Calculated properties

Crystal	Symmetry	System	measured	Functional	Remark	Result
Cs3TaO2S2	Imm2	at 0.5 GPa	-	r2SCAN	-	cell length a 6.815 angstrom; lattice parameter b 10.73 angstrom; length of lattice vector c 7.236 angstrom; ρ_calc 4.242 g cm⁻³; mean NN distance 2.441 angstrom; shortest O–neighbor distance in the first coordination shell 1.804 angstrom
tetragonal Pd2Ag2Al	#139	+4.5% [100]/[001] shear strain	-	PET-OMat-S (machine-learned potential)	-	ΔE vs. the undeformed cell 5.476 meV atom⁻¹; shear stress component 2.453 GPa
orthorhombic Ag2Cu2Al5In3	#42	-	-	LDA	doubtful: it includes the strain energy of another functional's geometry	energy relative to the composition-weighted average of AgCuIn4 and AgCuAl4 in their P4/mmm forms 46.06 meV atom⁻¹
tetragonal BaNiRhGe2	#119	-	-	optB86b-vdW	-	electronic density of states near the Fermi level (within about 0.2 eV) 0.684 states/eV per atom
orthorhombic PdNiB2	#31	-	-	PBEsol	without LO-TO splitting	highest-frequency Γ mode without LO–TO splitting 766 1/cm
tetragonal SrRuRhAs2	#119	-	-	optB88-vdW	without LO-TO splitting	highest-frequency Γ mode without LO–TO splitting 255 1/cm
hexagonal Re3N	#187	-	-	rVV10	-	electronic density of states near the Fermi level (within about 0.4 eV) 0.434 states/eV per atom
tetragonal AlB4N5	#82	biaxial ε∥ = +4.5%, (001) plane	-	rSCAN	-	theoretical Eg 3.8 eV
Fr2Na3Br2Cl3	Cm	-	-	r2SCAN+D3(BJ)-ATM	doubtful: it includes the strain energy of another functional's geometry	formation enthalpy -2.1 eV atom⁻¹
trigonal HfSSe	#156	at 2 gigapascals	-	r2SCAN+D3(BJ)	-	theoretical Eg 0.6 eV
orthorhombic GaAl2As3	#21	-	-	PBEsol	-	wavenumber of the lowest-lying optical phonon at the Brillouin zone centre (negative if imaginary) 76.63 1/cm
orthorhombic HfNbTa2Ge2	#63	-	-	r2SCAN	-	wavenumber of the lowest-lying optical phonon at the Brillouin zone centre (negative if imaginary) -42.89 1/cm
rhombohedral Na5Ge2	#166	-	-	SevenNet-0 (machine-learned potential)	-	wavenumber of the lowest-lying optical phonon at the Brillouin zone centre (negative if imaginary) 42.78 1/cm
orthorhombic CBrN	#59	at 8 gigapascals	-	HSE06+D3	-	volume per atom 16 Å³/atom
cubic Rb2HgSe	#225	-	-	GW (G₀W₀@HSE06)	-	theoretical Eg 3.0 eV
monoclinic Mg2ZnAl6	#12	-	-	PET-MAD-S 1.6 (machine-learned potential)	-	compression modulus 64 GPa
orthorhombic LiNaNb2S6	#25	-	-	PBEsol	-	formation enthalpy -0.9 eV atom⁻¹
orthorhombic Tl2SCl6	#71	fixed K2SCl6 cell	-	PBEsol	-	theoretical Eg 2.0 eV
rhombohedral BaB2PbO6	#148	biaxial ε∥ = +1%, (10-10) plane	-	MACE-MPA-0 (machine-learned potential)	-	volume per atom 14 Å³/atom
Hf4ZnGaN2	P-6m2	-	-	SevenNet-0 (machine-learned potential)	-	shear modulus (VRH average) 55.04 GPa; VRH Young's modulus 145.8 GPa; elastic stiffness constant C11 227.9 GPa; elastic stiffness constant C12 95.56 GPa; elastic stiffness constant C13 107.9 GPa; elastic stiffness constant C33 175.4 GPa
cubic YSeCl	#216	fixed LaSeCl cell	-	vdW-DF-C09	-	theoretical Eg 2.4 eV
tetragonal TiMoSb	#107	-	-	MACE-MPA-0 (machine-learned potential)	-	shear modulus (VRH average) 66.09 GPa; VRH Young's modulus 172.4 GPa; elastic stiffness constant C11 219.2 GPa; elastic stiffness constant C12 131.4 GPa; elastic stiffness constant C13 98.03 GPa; elastic stiffness constant C33 229.1 GPa
Cs2SnCl4I2	I4/mmm	-	-	LDA	-	ω_max(Γ) of the simulation cell 286.2 1/cm
tetragonal ScZrLiZn	#99	-	-	r2SCAN+D3(BJ)	-	electronic density of states near the Fermi level (within about 0.2 eV) 0.974 states/eV per atom; average Fermi velocity 1.742 10⁵ m/s
orthorhombic MoPAs	#36	biaxially strained by -2.25% in the (001) plane, cell otherwise fixed	-	HSE06	-	electronic density of states near the Fermi level (within about 0.2 eV) 0.100 states/eV per atom; ΔE vs. the undeformed cell 22.82 meV atom⁻¹; ⟨σ∥⟩ (tension positive) -11.13 GPa
KICl2	C2/c	-	KICl2 (P21/c): volume = 33.47 Å³/atom (diffraction)	r2SCAN+D4	-	volume per atom 37 Å³/atom
orthorhombic SrCaMgAsP	#36	-	-	PET-OMat-S+D3(BJ) (machine-learned potential)	-	shear modulus (VRH average) 34.04 GPa; VRH Young's modulus 82.44 GPa; ω_max(Γ) of the simulation cell 313.3 1/cm; energy relative to the composition-weighted average of SrCaMgP2 and SrCaMgAs2 in their Cmc21 forms 0.059 meV atom⁻¹; VRH Poisson's ratio 0.211; aggregate compressional wave velocity VP 5.168 km s⁻¹
orthorhombic SnSiO4	#65	-	-	LDA	-	theoretical smallest valence-to-conduction band gap at the same k-point 2.159 eV
rhombohedral RhPt	#166	-	-	rSCAN	-	theoretical Eg 0.0 eV
Ti2Ag4Ni2B	I4/mmm	on the lattice of Ti2Rh4Ni2B	-	rMS-RPBEl	-	electronic density of states near the Fermi level (within about 0.2 eV) 0.819 states/eV per atom; degree of spin polarisation around EF 40.33 %; largest on-site spin moment 1.113 μB
4H-stannic sulfide	#186	-	-	r2SCAN+rVV10	-	volume per atom 23 Å³/atom
Au3TaTe4	P-43m	-	-	evGW0@PBEsol	-	theoretical Eg 1.7 eV